DFT results

Calculations on In₂SeCl₄ (I4/mmm) with rev-vdW-DF2 yield an E_f of -0.73 eV per atom.

With r2SCAN meta-GGA, we obtain for behierite (BTaO₄) an atomic volume of 8.9 Å^3/atom. As measured, it has a volume of 8.82 Å³/atom (diffraction).

With rVV10, we obtain for bismuth telluride (R3m) a lowest optical phonon frequency at Γ (imaginary shown as negative) of 31.43 cm⁻¹, a direction-averaged lattice contribution to the thermal conductivity at room temperature of 1.366 W m⁻¹ K⁻¹, a phonon thermal conductivity perpendicular to the c-axis at room temperature of 1.698 W m⁻¹ K⁻¹, a κ_L,c(300 K) of 0.703 W m⁻¹ K⁻¹ and an average lattice thermal conductivity of the isotopically pure crystal at room temperature of 1.372 W m⁻¹ K⁻¹. In the lab, Bi2Te3 (R-3m) shows a thermal conductivity of 1.98 W/(m K) (p-type, conductivity 7.3e4 S/m) and a thermal conductivity of 2 W/(m K) (single crystal, 2.3e+19 carriers per cm³, in the basal plane, 300 K, n-type). In the lab, Bi2Te3 (rhombohedral, R-3m) shows a thermal conductivity of 0.7 W/(m K) (along c, approximate value).

With DFT (PBEsol), we obtain for lithium peroxide (P6̄m2) a ⟨ε_∞⟩ of 2.909, a mean long-wavelength refractive index of 1.706 and a birefringence (n_e − n_o) of 0.272.

Calculations on ZnAl₂Se₃Te (P1) with r2SCAN meta-GGA yield a unit cell dimension a of 5.693 Å, a b of 5.719 Å, a cell length c of 6.790 Å, a calculated density of 4.426 g/cm3, a mean NN distance of 2.447 Å and an average bond length from Al to its 4 closest atoms of 2.461 Å.

With DFT (PBEsol), we obtain for BaScZn₂Ge₂ (P3̄m1) a lowest optical phonon frequency at Γ (imaginary shown as negative) of 82.81 cm⁻¹, an ab-plane electron-phonon resistivity at room temperature of 29.18 μΩ-cm, a phonon-induced electrical resistivity in the c direction at room temperature of 112.0 μΩ-cm, an EPC constant λ of 0.386 and an electron mean free path (EMFP) at room temperature of 5.258 nm.

With DFT (PBEsol), we obtain for Ti₃Ru₄Cu (Pmmm) an E_f of -0.47 eV per atom.

With r2SCAN meta-GGA, we obtain for AgLaSn (P6₃/mmc) (at the lattice parameters of MgLaSn) a mean NN distance of 3.074 Å and a mean bond length between the Ag site and its 3 nearest neighbours of 2.875 Å.